Calculated properties

monoclinic Co₂Pt₂GeSi₃ [#6]
functional: MACE-MPA-0 (machine-learned potential)
remark: without LO-TO splitting
maximum zone-center phonon frequency (no LO-TO splitting): 393 cm-1

Cu2ZnSnSe4 [I-42m]
functional: GGA-PBE
remark: without LO-TO splitting
maximum zone-center phonon frequency (no LO-TO splitting): 213 cm-1
expt.: Cu2ZnSnSe4 (I-4): highest zone-centre phonon 236 cm⁻¹ (powder, Raman)

tetragonal WGeSi [#107]
functional: PET-MAD-S 1.6 (machine-learned potential)
remark: without LO-TO splitting
maximum zone-center phonon frequency (no LO-TO splitting): 361 cm-1

monoclinic Al₂PCl₂Br [#10]
functional: PET-OMat-S+D3(BJ) (machine-learned potential)
remark: without LO-TO splitting
maximum zone-center phonon frequency (no LO-TO splitting): 545 cm-1